Computed values

GFN1-xTB (tight binding) run on GaInPAs (P-4m2), -0.75% biaxial strain in the (001) plane finished: volume = 24.4 Å³/atom
revPBE run on RhZr (Pm-3m) finished: volume = 18.1 Å³/atom; vs expt.: volume 17.89 Å³/atom (diffraction)
PBE run on Cu-Al compound CuAl3 (P4/mmm) finished: volume = 15.1 Å³/atom
PBE run on GeWO5 (I4mm), at 8 GPa finished: volume = 15.6 Å³/atom
PBEsol run on Fe3Co2 (Fmmm), +2% biaxial strain in the (100) plane finished: volume = 11.0 Å³/atom
PBEsol run on BeLa3PS4 (P-43m), -2% biaxial strain in the (001) plane finished: volume = 24.5 Å³/atom
PET-OMAD-S (machine-learned potential) run on nickel gallium arsenide Ni2GaAs (Pmn2_1), -1% uniaxial strain along [010] finished: volume = 13.2 Å³/atom
PBE run on sodium iron arsenide NaFe2As2 (I4/mmm) finished: volume = 17.9 Å³/atom
revPBE run on barium indium niobate (P4/mmm) finished: volume = 15.4 Å³/atom
PET-OMAD-S (machine-learned potential) run on Zr3Si3N8 (R3), -2.4% biaxial strain in the (0001) plane finished: volume = 11.3 Å³/atom
PBEsol run on Ta-Au-Pd compound Ta6AuPd (Pm-3) finished: volume = 17.1 Å³/atom
PBEsol run on manganese silicon nitride (Pna2_1), no spin finished: volume = 9.4 Å³/atom; vs expt.: MnSiN2 (Pna21): volume 10.83 Å³/atom (diffraction)
PBEsol run on strontium hafnium titanium oxide Sr2HfTiO6 (Amm2), -2.4% biaxial strain in the (001) plane finished: volume = 12.6 Å³/atom
r2SCAN+rVV10 run on Ba-Mg-Bi compound BaMg2Bi2 (P-3m1), +1.5% biaxial strain in the (0001) plane finished: volume = 34.6 Å³/atom; vs expt.: unstrained BaMg2Bi2 (P-3m1): volume 33.63 Å³/atom (diffraction)
rigid-ion Morse (force field) run on GeSiO4 (Cmmm), at 1.5 GPa finished: volume = 8.8 Å³/atom
PET-OMAD-S (machine-learned potential) run on Na-W compound NaW7 (P-4m2), +1.5% biaxial strain in the (110) plane finished: volume = 16.2 Å³/atom